According to MACE-MPA-0 (machine-learned potential), D03 Fe₃Ge (uniaxial [111] strain of +1.2%) has a mean atomic volume of 12 A^3/atom. Experimentally, unstrained Fe3Ge (P63/mmc) has a volume of 12.21 Å³/atom (diffraction).
At the r²SCAN level, CoNiZn2 [P4/mmm] shows a mean atomic volume of 11 A^3/atom.
At the PET-OMAD-S (machine-learned potential) level, enargite-type Cu₃PS₄ (biaxial ε∥ = -1.5%, (010) plane) shows a mean atomic volume of 16 A^3/atom. Measurements on unstrained Cu3PS4 (Pmn21) find a volume of 17.52 Å³/atom (diffraction).
According to r²SCAN-L, Sc₃Cu₂Al [P4/mmm, no. 123] has a mean atomic volume of 18 A^3/atom.
According to SG4, brownmillerite Sr₂In₂O₅ [Ima2, no. 46] (uniaxial [100] strain of -1.6%) has a mean atomic volume of 15 A^3/atom. Experiment gives unstrained Sr2In2O5 (Ima2) a volume of 15.46 Å³/atom (diffraction).
At the HSE12s level, L12 MnNi3 [Pm-3m] (-1% uniaxial strain along [110]) (remark: doubtful) shows a mean atomic volume of 13 A^3/atom. Experiment gives unstrained MnNi3 (Pm-3m) a volume of 11.60 Å³/atom (diffraction).
According to r²SCAN, ordered Sn₀.₂₅Si₀.₇₅O₂ [Immm, no. 71] has a mean atomic volume of 9 A^3/atom.
According to HISS, HfAu₄ [I4/m, no. 87] has a mean atomic volume of 18 A^3/atom.